First-principles data

[B3LYP] Ba2O6SnZr (No. 225): calculated largest gap near EF = 5.731 eV, calculated E_LUMO − E_HOMO = 5.731 eV; vs expt.: BaZr0.5Sn0.5O3 (alloy, Pm-3m): band gap 4.2 eV (UV-vis diffuse reflectance at room temperature)
[HSE] Mg2CdZnO4 (P3m1), (11-20) surface, 8.3 Å film: VBM depth below vacuum = 6.62 eV
[LAK] MgO3Zn2 (No. 44), (010) slab, 19.4-Å-thick slab (remark: doubtful: it includes the strain energy of another functional's geometry): surface formation energy = 1.23 J m-2
[GGA-PBE] Rb2SeBr6 (I4/mmm): lattice constant a = 7.681 Å, length of lattice vector c = 10.84 Å, mass density = 3.786 g/cc, avg. NN distance rNN = 2.880 Å, mean nearest-neighbour (NN) distance of rubidium for a coordination number of 12 = 3.840 Å
[GGA-PBEsol] Al6AsSb5 (No. 6), neutral As on the Al site (As_Al) (site 2 of 6), 24 atoms/cell: average outward movement of the atoms coordinating the defect site = 0.100 Å, displacement d_max of the most displaced host atom = 0.137 Å
[DFT-LDA] NiPdGe2 (Pmn21), (100) surface, 7.1 Å film: density of states N(E) averaged over approximately EF ± 0.2 eV = 0.442 states/eV per atom
[r²SCAN] CuO4Sr2 (No. 139), (001) slab, 18.1-Å-thick slab (remark: doubtful: it includes the strain energy of another functional's geometry): surface formation energy = 0.58 J m-2
[GGA-PBEsol] ordered Si0.0625Ge0.9375 (No. 156), neutral Ge-site vacancy (V_Ge) (site 9 of 15), 48 atoms/cell: calculated E_LUMO − E_HOMO = 0.000 eV
[PBE0@PBE] GeSi6 (No. 8), neutral Si on the Ge site (Si_Ge) (site 2 of 2), 42 atoms/cell: calculated largest gap near EF = 1.717 eV, calculated E_LUMO − E_HOMO = 1.717 eV
[SevenNet-l3i5 (machine-learned potential)] CuPt-type In0.5Ga0.5P, neutral Ga-site vacancy (V_Ga), relative to the pure elements, supercell of 28 atoms: defect formation energy = 2.33 eV
[GGA-PBE] hexagonal rhodium monoboride: density of states N(E) averaged over approximately EF ± 0.2 eV = 0.132 states/eV per atom
[PBE0@PBE] PbSnSSe (R3m), (11-20) surface, 8.5 Å film: calculated min. direct gap = 2.338 eV
[SevenNet-l3i5+D3(BJ) (machine-learned potential)] CdMgO3Zn (No. 11): ΔHf = -1.71 eV atom⁻¹
[PET-OMAD-S (machine-learned potential)] AlAsGa2InN3 (No. 8): average volume per atom = 16.2 Å3/atom
[DFT-LDA] rhombohedral Bi (R-3m), (0001) surface, 19.2 Å film (remark: doubtful): density of states N(E) averaged over approximately EF ± 0.2 eV = 0.145 states/eV per atom
[r²SCAN+rVV10] B2CSe, atomically thin sheet (remark: doubtful): VBM depth below vacuum = 4.28 eV
[rev-vdW-DF2] metallic silver (No. 166), (0001) slab, 14.6-Å-thick slab: surface formation energy = 1.03 J m-2; vs expt.: Ag (Fm-3m): mean surface energy 1.14 J/m²
[GGA-PBEsol] BaCl6Sr2 (No. 174): ΔHf = -2.59 eV atom⁻¹
[GGA-PBEsol] Ba3O9TaTi2 (No. 65): lattice constant a = 5.672 Å, b lattice parameter = 17.01 Å, length of lattice vector c = 4.011 Å
[r²SCAN] ThAg2 (P6/mmm), (11-20) surface, 7.2 Å film: work function Φ = 3.71 eV
[GGA-PBE] Sn4Ge3 (C2/m), (001) surface, 18.5 Å film: surface formation energy = 0.29 J m-2
[GGA-PBEsol] AuNi2Sn (No. 225), (110) slab, 6.5-Å-thick slab: surface formation energy = 1.29 J m-2
[HSE06@PBE] ordered In0.5Ga0.5N (No. 160), (11-20) slab, 10.2-Å-thick slab: calculated min. direct gap = 1.442 eV; vs expt.: In0.5Ga0.5N (alloy, wurtzite, P63mc): band gap 1.75 eV (film, 295 K, optical absorption)
[r²SCAN] ordered Sn0.5Ge0.5 (No. 166), (0001) slab, 7.2 Å layer with hydrogen surface passivation: electron affinity = 4.54 eV
[GGA-PBEsol] Co5Fe3Pt8 (No. 38), Mn atom occupying a Co lattice site (Mn_Co) (site 1 of 5), doped with 10% manganese: lattice constant a = 2.676 Å, b lattice parameter = 5.353 Å, length of lattice vector c = 29.51 Å, avg. dopant–NN distance (12 neighbors) = 2.662 Å, ΔV_atom/V_atom = 0.627 %
[LAK] Al2AsGaSb2 (No. 156), (11-20) slab, 4.3-Å-thick slab: electron affinity = 3.53 eV
[r²SCAN+D4] tetradymite-type Sb2SeTe2 (No. 166), neutral Te-site vacancy (V_Te), relative to the pure elements, supercell of 35 atoms (remark: doubtful: it includes the strain energy of another functional's geometry): defect formation energy = 1.58 eV
[LAK] defect chalcopyrite zinc gallium telluride, Pb atom occupying a Ga lattice site (Pb_Ga) (site 1 of 2), 1 of 10 replaced (remark: doubtful: it includes the strain energy of another functional's geometry): substitutional energy = 1.16 eV
[PBEsol+D3] tetragonal gamma-lithium aluminium oxide: calculated min. direct gap = 4.606 eV
[GGA-PBE] lanthanum yttriate (No. 156), (11-20) slab, 5.7-Å-thick slab: surface formation energy = 1.12 J m-2
[GGA-PBEsol] PdPtSi2 (No. 26), (010) slab, 18.0-Å-thick slab: avg. NN distance rNN = 2.404 Å, film thickness (nucleus to nucleus) = 16.75 Å, shortest interatomic distance = 2.363 Å
[GGA-PBEsol] C3GeSi3Sn (No. 156), neutral Si-site vacancy (V_Si) (next to 4 C), relative to the pure elements, supercell of 32 atoms: defect formation energy = 4.20 eV